r2SCAN+U gives monoclinic MnCO₃ [P2/c] (remark: without LO-TO splitting) a top optical phonon of 1457 cm⁻¹. As measured, MnCO3 (rhodochrosite (calcite type), R-3c) has a highest zone-centre phonon of 1419 cm⁻¹ (300 K, Raman spectroscopy).

r2SCAN gives Na<sub>3</sub>SbO<sub>3</sub> [I-43m] (remark: without LO-TO splitting) a top optical phonon of 672 cm⁻¹.

r2SCAN+rVV10 predicts that (C10H10N2I)(PF6) [C2/m] (remark: has imaginary modes; without LO-TO splitting) has a top optical phonon of 3233 cm⁻¹.

r2SCAN gives KCuF5 [Immm] (remark: has imaginary modes; without LO-TO splitting) a top optical phonon of 664 cm⁻¹.

r2SCAN+rVV10 predicts that CsYbBr<sub>3</sub> [Pm-3m] (remark: has imaginary modes; without LO-TO splitting) has a top optical phonon of 172 cm⁻¹.

r2SCAN+rVV10 predicts that FeIn<sub>2</sub>Se<sub>4</sub> [I-42m] (remark: without LO-TO splitting) has a top optical phonon of 232 cm⁻¹.

r2SCAN+U predicts that MnIn<sub>2</sub>F<sub>8</sub> [C2/m] (remark: without LO-TO splitting) has a top optical phonon of 571 cm⁻¹.

r2SCAN predicts that Mg<sub>3</sub>Ti<sub>2</sub>O<sub>7</sub> [Cmc2<sub>1</sub>] (remark: without LO-TO splitting) has a top optical phonon of 776 cm⁻¹.

r2SCAN predicts that ZnS [P6<sub>3</sub>mc] (remark: without LO-TO splitting) has a top optical phonon of 342 cm⁻¹. When ZnS (F-43m) is measured, the highest zone-centre phonon is 277 cm⁻¹ (Raman scattering at room temperature).

r2SCAN predicts that SrGe<sub>4</sub>O<sub>9</sub> [P321] (remark: without LO-TO splitting) has a top optical phonon of 920 cm⁻¹.

r2SCAN+rVV10 gives CsTlBr4 [P212121] (remark: without LO-TO splitting) a top optical phonon of 209 cm⁻¹.

r2SCAN+rVV10 predicts that downeyite (SeO<sub>2</sub>) (remark: without LO-TO splitting) has a top optical phonon of 937 cm⁻¹.

r2SCAN+U predicts that Ba<sub>3</sub>CrTi<sub>2</sub>O<sub>9</sub> [C2/m] (remark: has imaginary modes; without LO-TO splitting) has a top optical phonon of 733 cm⁻¹.

r2SCAN predicts that LaBiO<sub>4</sub> [I4<sub>1</sub>/a] (remark: without LO-TO splitting) has a top optical phonon of 629 cm⁻¹.

r2SCAN gives ScGeSbO<sub>6</sub> [P4<sub>2</sub>nm] (remark: without LO-TO splitting) a top optical phonon of 799 cm⁻¹.

r2SCAN+rVV10 gives Sn(BF4)F [Cc] (remark: without LO-TO splitting) a top optical phonon of 1145 cm⁻¹.

r2SCAN gives AgIrTeO<sub>6</sub> [P-31c] (remark: without LO-TO splitting) a top optical phonon of 651 cm⁻¹.

r2SCAN gives rock-salt TiN [Fm-3m] (remark: without LO-TO splitting) a top optical phonon of 522 cm⁻¹.

r2SCAN+U+rVV10 gives WBrCl<sub>3</sub> [P-1] (remark: without LO-TO splitting) a top optical phonon of 357 cm⁻¹.

r2SCAN+U gives InCrO<sub>3</sub> [R-3] (remark: without LO-TO splitting) a top optical phonon of 654 cm⁻¹.

r2SCAN gives Gd<sub>2</sub>W<sub>2</sub>O<sub>9</sub> [P2<sub>1</sub>/c] (remark: without LO-TO splitting) a top optical phonon of 908 cm⁻¹.

r2SCAN gives LaGaOSe<sub>2</sub> [Pca2<sub>1</sub>] (remark: without LO-TO splitting) a top optical phonon of 488 cm⁻¹.

r2SCAN gives Y2CS [R-3m] (remark: without LO-TO splitting) a top optical phonon of 478 cm⁻¹.

r2SCAN+U predicts that spinel MgMn<sub>2</sub>O<sub>4</sub> [I4<sub>1</sub>/amd] (remark: without LO-TO splitting) has a top optical phonon of 673 cm⁻¹.

r2SCAN predicts that Rb<sub>2</sub>Ni<sub>3</sub>S<sub>4</sub> [Fmmm] (remark: without LO-TO splitting) has a top optical phonon of 376 cm⁻¹.

r2SCAN predicts that KB<sub>3</sub>H<sub>8</sub> [Cmcm] (remark: has imaginary modes; without LO-TO splitting) has a top optical phonon of 2560 cm⁻¹.

r2SCAN predicts that V<sub>2</sub>O<sub>5</sub> [Pbam] (remark: has imaginary modes; without LO-TO splitting) has a top optical phonon of 1050 cm⁻¹. In experiments on V2O5 (Pmmn), the highest zone-centre phonon is 992 cm⁻¹ (Raman spectroscopy).

r2SCAN predicts that Ir<sub>4</sub>Ge<sub>5</sub> [P-4c2] (remark: has imaginary modes; without LO-TO splitting) has a top optical phonon of 316 cm⁻¹.

r2SCAN gives Ba<sub>2</sub>LaCu<sub>2</sub>TaO<sub>8</sub> [P4/mmm] (remark: without LO-TO splitting) a top optical phonon of 689 cm⁻¹.

r2SCAN predicts that Dy<sub>3</sub>S<sub>2</sub>Cl<sub>5</sub> [Pnma] (remark: without LO-TO splitting) has a top optical phonon of 333 cm⁻¹.

r2SCAN gives Pt<sub>2</sub>Al [Pnma] (remark: without LO-TO splitting) a top optical phonon of 328 cm⁻¹.

r2SCAN gives Zr<sub>5</sub>Pb<sub>3</sub>Si [P6<sub>3</sub>/mcm] (remark: without LO-TO splitting) a top optical phonon of 362 cm⁻¹.